When intermetallic PtRh$_2$Zn [Cmmm] is calculated with DFT (PBEsol), the volume is 13.8 Å³ per atom.
When InAl$_3$N$_3$As [Pm] is calculated with DFT (PBEsol), the volume is 14.1 Å³ per atom.
We ran hybrid DFT (HSE06) on Ga$_3$AlN$_2$P$_2$ [Cmm2] and found that its volume is 15.3 Å³ per atom.
When the barium copper silver nitride Ba$_2$CuAgN [P4/mmm] is calculated with DFT (r2SCAN), the volume is 24.8 Å³ per atom.
When the strontium oxide SrO$_2$ [Immm] (under uniaxial strain of -1% in the [100] direction) is calculated with DFT (r2SCAN), the volume is 15.3 Å³ per atom. Measurements on unstrained SrO2 (I4/mmm) find a volume of 13.76 Å³/atom (diffraction).
When La$_2$C$_2$SO [Cm] is calculated with DFT (PBEsol), the volume is 20.3 Å³ per atom.
We ran PET-OMAD-S (machine-learned potential) on AgCuHgSnTe$_4$ [I-4] (at 6 GPa) and found that its volume is 28.3 Å³ per atom.
When intermetallic Hf$_2$TiRh [P4/mmm] is calculated with DFT (PBEsol), the volume is 17.8 Å³ per atom.
We ran SevenNet-0 (machine-learned potential) on the potassium lithium titanium telluride K$_2$Li$_2$TiTe$_4$ [C222] and found that its volume is 34.0 Å³ per atom.
We ran DFT (PBEsol) on the magnesium cadmium sulfide MgCd$_5$S$_6$ [Cm] (biaxially strained by -2.4% in the (010) plane) and found that its volume is 23.8 Å³ per atom.
When Hf2MoTl [Cmmm] is calculated with DFT (PBEsol), the volume is 19.7 Å³ per atom.
When AgCuZnSiSe$_4$ [I-4] is calculated with PET-OMat-S (machine-learned potential), the volume is 23.4 Å³ per atom.